DFT results

Task: estimate the SCAN result for the (101̄0) trigonal Sc₂InN₃ surface (space group P3̄m1) (11.1 Å thick).
Answer: computed min. direct gap 0.523 eV

Task: estimate the PBE result for the (010) orthorhombic FeNiB₂ surface (space group Pmn2₁) (15.6 Å thick) (remark: doubtful).
Answer: workfunction 4.4 eV

Task: estimate the PBE result for Zr2AlN3 (space group I4/mmm).
Answer: computed electronic band gap 0.0 eV

Q: What does PBE give for hexagonal Cr₃Fe₃Ge₂ (space group P6̄m2)?
A: The DOS near EF (about ±0.4 eV) is 1.015 states/eV per atom, the spin polarisation in the vicinity of the Fermi level is 0.46 % and the max. atomic spin moment ms is 1.923 μ_B.

Task: estimate the PBEsol result for the (101̄0) trigonal RhCo₂ surface (space group P3̄m1) (8.9 Å thick).
Answer: surface energy per unit area 2.4 J/m2

Q: What does PBE give for a two-dimensional crystal of AlIn₃Ga₂Se₆ (remark: doubtful)?
A: The ionisation energy is 5.8 eV.

Q: What does PBEsol give for hexagonal TiSiC₂ (space group P6₃mc)?
A: The G_Hill is 76.10 GPa, the modulus of elasticity (Hill average) is 200.9 GPa, the elastic stiffness coefficient c11 is 342.8 GPa and the elastic stiffness coefficient c12 is 124.7 GPa.

Task: estimate the HSEsol result for the (100) tetragonal Zn₅Se₄Te surface (space group I4̄m2) (4.1 Å thick).
Answer: computed min. direct gap 2.923 eV

Task: estimate the r2SCAN+rVV10 result for the (112̄0) hexagonal Co₃Si₂ surface (space group P6̄m2) (3.8 Å thick) (remark: doubtful: it includes the strain energy of another functional's geometry).
Answer: surface energy per unit area 2.1 J/m2

Q: What does revPBE+D3(BJ) give for the (112̄0) hexagonal CdTe surface (14.0 Å thick)?
A: The computed min. direct gap is 1.407 eV.
Experimentally, CdTe (P63mc) has a band gap of 1.47 eV (film, UV-Vis absorption).

Task: estimate the r2SCAN result for tetragonal CuBiOTe (space group P4/nmm) (remark: doubtful: it includes the strain energy of another functional's geometry).
Answer: formation energy -0.6 eV per atom

Q: What does PBEsol give for monoclinic HfTiSi₄ (space group P2/c)?
A: The formation energy is -0.6 eV per atom.

Task: estimate the r2SCAN+rVV10 result for S-site Bi (next to 3 Nb) in trigonal HfNbS₄ (space group P3̄m1) (x_Bi = 25%).
Answer: DOS near EF (about ±0.4 eV) 0.393 states/eV per atom

Q: What does PET-OMat-S (machine-learned potential) give for neutral N on the Al site in a sheet of AlN (supercell of 32 atoms, under nitrogen-rich conditions)?
A: The formation energy is 5.9 eV.

Task: estimate the PBE result for the (001) B1 BaSe surface (10.0 Å thick).
Answer: EA 2.3 eV
When BaSe (cubic, Fm-3m) is measured, the electron affinity is 0.95 eV (298 K).

Task: estimate the LDA result for a two-dimensional crystal of Pd₂Pt₂Br₇Cl (remark: doubtful: it includes the strain energy of another functional's geometry).
Answer: formation energy -0.5 eV per atom